Calculated properties

When Sr2GaRu2VO10 (P1) is calculated with DFT-r2SCAN, the largest atomic moment is 0.83 μB, the magnetisation is 0.00 T and the lead of parallel spins over the best other order is -148.2 meV per magnetic atom.
We ran r2SCAN+rVV10 on AsTeCl (F-43m) and found that its bulk modulus is 23 GPa.
When tetragonal Ti₂VRu₆SnGe₂ (I4/mmm, no. 139) is calculated with DFT-PBEsol (remark: the magnetic order is undecided), the largest atomic moment is 0.98 μB, the magnetisation is 0.00 T, the size of the spin polarisation at Fermi level is 0.00 % and the lead of parallel spins over the best other order is -1 meV per magnetic atom.
When triclinic K₄LiSn₂N₃ (P1, no. 1) is calculated with DFT-r2SCAN, the volume is 30 Å³/atom.
When hexagonal ordered CrTe₀.₅Se₀.₅ (P6̄m2, no. 187) is calculated with DFT-r2SCAN, the density is 6.00 g/cm³, the energy above competing phases is 62 meV/atom, the cohesive energy is 3.44 eV/atom and the states at Fermi level is 0.38 per eV per atom.
When monoclinic Zn₄O₂NF (Pc, no. 7) is calculated with DFT-r2SCAN, the density is 5.45 g/cm³, the energy above competing phases is 22 meV/atom and the cohesive energy is 3.46 eV/atom.
We ran DFT-r2SCAN on the (0001) surface of La15Ge9O (P63mc) and found that its surface energy is 0.9 J/m2.
When Sn(OH)Br (P42/nmc) is calculated with r2SCAN+rVV10, the volume is 21 Å³/atom.
We ran r2SCAN+U on orthorhombic BaVF₄ (Cmc2₁, no. 36) and found that its bulk modulus is 62 GPa.
We ran PBEsol+DMFT at 600 K with a fixed double counting on cubic Nb₃Mo (Fm3̄m, no. 225) and found that its magnetic ions' share of the states at the poorer edge of the gap by DMFT, taken as 0 if there is no gap or a wide band sets it is 0.00 %.
We ran G0W0 with the Bethe-Salpeter equation (from r2SCAN) on tetragonal Be₂SiO₄ (beryllium silicate) (I4̄2d, no. 122) and found that its calculated optical gap by G0W0 and the Bethe-Salpeter equation is 8.89 eV, its energy of the lowest direct exciton by G0W0 and the Bethe-Salpeter equation is 8.96 eV and its calculated binding energy of the exciton that the optical gap counts is 0.71 eV. Experimentally, Be2SiO4 (R-3) has a band gap of 8.5 eV (single crystal, 300 K, estimate from VUV reflection and luminescence excitation spectra).
We ran DFT-HSE06 on trigonal Li₂TiF₆ (lithium hexafluorotitanate) (P3̄1c, no. 163) and found that its calculated least direct gap is 7.12 eV.
We ran G0W0 with the Wannier-Mott model (from r2SCAN) on trigonal Sc₂Zr₄O₈Se₂S (P3̄m1, no. 164) (remark: with the binding by the Wannier-Mott model) and found that its energy of the lowest direct exciton by G0W0 and the Bethe-Salpeter equation is 2.65 eV.
We ran DFT-r2SCAN on orthorhombic Y₃InN₄ (Cmcm, no. 63) and found that its calculated least direct gap is 1.33 eV.
We ran DFT-r2SCAN on cubic Cr₃RuN (Pm3̄m, no. 221) and found that its volume is 12 Å³/atom.
When L21 Ru₂CrSi is calculated with DFT-r2SCAN, the bulk modulus is 273 GPa.
We ran r2SCAN+U+rVV10 on triclinic ZnNiSb₂O₅ (P1, no. 1) and found that its largest atomic moment is 1.65 μB, its magnetisation is 0.00 T and its lead of parallel spins over the best other order is -67 meV per magnetic atom.
When orthorhombic CoInF₇ (Imm2, no. 44) is calculated with r2SCAN+U+rVV10, the volume is 17 Å³/atom.
We ran r2SCAN+rVV10 on monoclinic PtSnO₄(CO₂) (P2₁, no. 4) and found that its formation energy is -1.3 eV/atom.
When triclinic Ag₄MnO₃S (P1̄, no. 2) is calculated with r2SCAN+rVV10 (remark: the magnetic order is undecided), the net magnetic moment is 0.0 μB/atom.
When cubic SrRu₄O₁₂ (Im3̄, no. 204) is calculated with DFT-r2SCAN, the shear modulus is 111 GPa and the Young's modulus is 244 GPa.
We ran DFT-r2SCAN on orthorhombic CoNi₄Pt (Cmmm, no. 65) and found that its volume is 12 Å³/atom.
When TiTeF8 (I-4) is calculated with r2SCAN+rVV10, the calculated band gap is 4.3 eV.
When orthorhombic CaRuInGe₂ (Pbcm, no. 57) is calculated with DFT-r2SCAN, the formation energy is -0.3 eV/atom.
When Mn6As2Te3 (Cmme) is calculated with r2SCAN+rVV10, the bulk modulus is 32 GPa.
We ran derived from r2SCAN and from the RPA on formation and cohesion (on r2SCAN's orbitals) on orthorhombic La₃Ga₂P (Cmmm, no. 65) and found that its disagreement between the RPA's formation energy and the functional's is 0.10 eV per atom.
We ran DFT-r2SCAN on monoclinic Sr₂WO₄S (C2/c, no. 15) and found that its volume is 19 Å³/atom.
When Ga2CrO5 (P-1) is calculated with r2SCAN+U, the density is 5.30 g/cm³ and the energy above competing phases is 76 meV/atom.
We ran DFT-r2SCAN on cubic HfZn₃ (Fm3̄m, no. 225) and found that its formation energy is -0.1 eV/atom.
We ran DFT-r2SCAN on Y3Mg2NbN6 (C2/m) and found that its net magnetic moment is 0.0 μB/atom.
We ran DFT-r2SCAN on the (101) surface of orthorhombic Bi₂TeO₆ (Cmce, no. 64) and found that its surface energy is 0.9 J/m2.
When monoclinic MnScThO₅ (Pc, no. 7) is calculated with r2SCAN+U (remark: the magnetic order is undecided), the net magnetic moment is 0.5 μB/atom.